Computed values

DFT-LDA run on 2H-YCuO₂ [P6₃/mmc, #194], at 9 GPa finished: theoretical band-gap energy = 2.76 eV; vs experiment: YCuO2 (phase not stated) at ambient pressure: optical gap = 3.5 eV
GGA-PBE run on Sc3Mn3Sn2 [P-6m2] finished: theoretical band-gap energy = 0.00 eV
GGA-PBE run on In₄CN₃ [Pm3̄m, #221], with the lattice vectors of Hf₄CN₃ finished: theoretical band-gap energy = 0.00 eV
optB88-vdW run on BiInGa₂O₆ [R3, #146] finished: theoretical band-gap energy = 1.66 eV
PBE0@PBE run on Ga₃Te₂Se, 2D slab, under an in-plane biaxial strain of +4.5% finished: theoretical band-gap energy = 2.22 eV
HSE run on Hg3P2 [Pn-3m] finished: theoretical band-gap energy = 0.00 eV
PBEsol+D3(BJ) run on AgH₂AlCO₅ [Imma, #74] finished: theoretical band-gap energy = 2.50 eV
LAK run on MoVS₄ [P3̄m1, #164] finished: theoretical band-gap energy = 0.00 eV
r²SCAN run on EuPtAlZn2 [Imm2] finished: theoretical band-gap energy = 0.00 eV
TASK run on RuSe₂ [Pnnm, #58], -1.6% uniaxial strain parallel to [010] finished: theoretical band-gap energy = 0.86 eV; vs experiment: unstrained RuSe2 (Pa-3): optical gap = 1.0 eV (300 K, direct)
B3LYP run on Ruddlesden-Popper Sr₂TiO₄ [I4/mmm, #139], -0.75% biaxial strain parallel to (100) finished: theoretical band-gap energy = 3.80 eV; vs experiment: unstrained Sr2TiO4 (I4/mmm): band gap = 3.52 eV (powder, 295 K, diffuse reflectance)
GGA-PBEsol run on layered perovskite KLaTiO₄ finished: theoretical band-gap energy = 2.40 eV; vs experiment: band gap = 4.09 eV (powder)
HSE06@PBE run on BiSbTe₃, 2D slab, under an in-plane biaxial strain of +1% finished: theoretical band-gap energy = 1.09 eV
DFT-LDA run on KPbIClBr [Pmmm, #47] finished: theoretical band-gap energy = 0.93 eV
GGA-PBE run on MgZnO₂ [R3m, #160], +2.4% [112̄0] uniaxial strain, lateral dimensions fixed finished: theoretical band-gap energy = 1.53 eV; vs experiment: MgZnO2 (alloy, P63mc): band gap = 4.5 eV (film)
r²SCAN run on HfO₂ [Pbcn, #60] finished: theoretical band-gap energy = 5.29 eV; vs experiment: HfO2 (monoclinic, P21/c): band gap = 5.7 eV
GGA-PBEsol run on CuGa₂SiN₄ [P6̄m2, #187] finished: theoretical band-gap energy = 0.00 eV
r²SCAN run on PdNiGeSi [Pm, #6], at 3 GPa finished: theoretical band-gap energy = 0.00 eV
DFT-LDA run on ReO3-type WO₃, +2.4% biaxial strain parallel to (001) finished: theoretical band-gap energy = 0.45 eV; vs experiment: unstrained WO3 (phase not stated): band gap = 2.6 eV (direct)
r²SCAN run on RuCoPtAg [Pmmm, #47] finished: theoretical band-gap energy = 0.00 eV
HSE06@PBE run on Cd2Ta2O7 [Fd-3m], +2.25% shear strain between [001] and [110] finished: theoretical band-gap energy = 3.62 eV; vs experiment: unstrained Cd2Ta2O7 (Fd-3m): band gap = 3.35 eV
GGA-PBE run on BaSrSi₄ [P2/m, #10] finished: theoretical band-gap energy = 0.00 eV
HSE06@PBE run on Mo₄SSe₆Te [Pm, #6], +4.5% [010] uniaxial strain, lateral dimensions fixed finished: theoretical band-gap energy = 1.03 eV
GW (G₀W₀@PBE) run on SiGe [P6̄m2, #187] finished: theoretical band-gap energy = 0.86 eV; vs experiment: Si0.5Ge0.5 (alloy, amorphous): optical gap = 1.45 eV (film, hydrogenated a-Si,Ge:H, about 50 at.% Ge, glow discharge, Tauc plot)
GGA-PBE run on LuAlO3 [C2/m] finished: theoretical band-gap energy = 4.17 eV
GW (G₀W₀@LDA) run on sphalerite-type CdTe, -2.4% biaxial strain parallel to (001) finished: theoretical band-gap energy = 1.14 eV; vs experiment: unstrained CdTe (sphalerite, F-43m): band gap = 1.5 eV (at Γ)
r²SCAN+rVV10 run on CdVO₃ [Cmcm, #63] finished: theoretical band-gap energy = 0.98 eV
PBE0@PBE run on wurtzite LiF [P6₃mc, #186], +2% biaxial strain parallel to (112̄0), zero out-of-plane strain finished: theoretical band-gap energy = 10.45 eV; vs experiment: unstrained LiF (Fm-3m): band gap = 14.2 eV (bulk)
r²SCAN+D4 run on senarmontite (Sb₂O₃) finished: theoretical band-gap energy = 3.40 eV; vs experiment: band gap = 4.2 eV (senarmontite)
GW (G₀W₀@PBEsol) run on AlBN2 [P-6m2] finished: theoretical band-gap energy = 3.98 eV
GGA-PBEsol run on Ca2Mg4PBi3 [P3m1] finished: theoretical band-gap energy = 0.48 eV
SCAN run on delta-TiH₂, -2.4% uniaxial strain parallel to [111] finished: theoretical band-gap energy = 0.00 eV; vs experiment: unstrained TiH2 (Fm-3m): band gap = 0 eV (metallic, no gap)